How well do first-principles methods describe K3PdH5 (P4/mbm)?

Volume: experiment: 17.83 Å³/atom (diffraction) | calculated: DFT (r2SCAN) 17.34 Å³/atom; DFT (PBE) 18.03 Å³/atom
Lattice constant a: experiment: 7.432 Å (diffraction) | calculated: DFT (r2SCAN) 7.345 Å; hybrid DFT (HSE06) 7.407 Å
Lattice constant c: experiment: 5.811 Å (diffraction) | calculated: hybrid DFT (HSE06) 5.819 Å; DFT (r2SCAN) 5.787 Å